[rVV10] C5FeS5 in C2/c: hole effective mass m_h* harmonically averaged over directions = 1.869 m₀
[r2SCANh] TlGaO2 in Ima2: computed lowest direct bandgap = 3.490 eV
[DFT-r2SCAN] YIn3Ge4O14 in R-3m: volume per atom = 10.7 Å³/atom
[DFT-r2SCAN] Sc3In3SnSe8 in R-3m, pressurized to 4 GPa: density of states within about 0.4 eV of the Fermi energy = 0.228 states/eV per atom
[B3LYP] ilmenite-type zinc metastannate in R-3, +2.25% [11-20]/[0001] shear strain: E_onset (α = 10 μm⁻¹) = 4.776 eV, reflectivity at 589 nm = 10.19 %, optical constant n at 589 nm = 1.938, imaginary part of the refractive index at 589 nm = 0.000, optical constant n at 193 nm = 2.171, imaginary part of the refractive index at 193 nm = 0.384
[PBEsol+DMFT] Nb4O5 in P42/nmc, -1.2% biaxial strain in the (100) plane: computed energy gap = 0.00 eV
[DFT-r2SCAN] CsLi3Ta4S12 in Im-3: E_onset (α = 10 μm⁻¹) = 0.518 eV, reflectivity at 589 nm = 42.95 %, optical constant n at 589 nm = 3.573, imaginary part of the refractive index at 589 nm = 2.034, optical constant n at 193 nm = 1.684, imaginary part of the refractive index at 193 nm = 0.787
[DFT-r2SCAN] ordered Mg0.2Cd0.4Zn0.4O in P1: ΔH_f = -1.69 eV atom⁻¹
[DFT-r2SCAN] Sc4PSeS2 in P2/m, biaxial ε_∥ = -1%, (100) plane: lattice parameter a = 6.521 Å, cell length b = 3.704 Å, length of lattice vector c = 6.488 Å, density ρ = 3.965 g/cm3, mean nearest-neighbour distance = 2.607 Å, shortest center-to-vertex distance in the Se coordination polyhedron = 2.717 Å
[r2SCANh] ferroelectric orthorhombic zirconium dioxide, biaxial ε_∥ = +3%, (010) plane: computed lowest direct bandgap = 5.454 eV [expt.: unstrained ZrO2 (monoclinic, P21/c): smallest direct gap = 5.3 eV (electron energy loss spectroscopy)]
[optB88-vdW] xenon in Im-3m, pressurized to 4 GPa: volume per atom = 42.2 Å³/atom
[SevenNet-l3i5 (machine-learned potential)] Sc5Co4Ga in P4/mmm, uniaxial ε_[100] = +2.4%, ε_⊥ = 0: strain-induced change in total energy = 4.433 meV/atom, uniaxial stress (+ tensile, − compressive) = 3.614 GPa